[PBEsol+D3(BJ)] LaZn2GaGe (Imm2): mean atomic volume = 18.3 Å³ per atom
[optB88-vdW] Ba2ZrNbO6 (Fm-3m): mean atomic volume = 14.4 Å³ per atom
[MACE-MPA-0 (machine-learned potential)] ordered CdS0.25Se0.5Te0.25 (R3m), +1% (10-10) biaxial strain: mean atomic volume = 31.1 Å³ per atom
[MS0] potassium bromide (Cmcm): mean atomic volume = 45.2 Å³ per atom [lab value: KBr (Fm-3m): volume = 35.94 Å³/atom (diffraction)]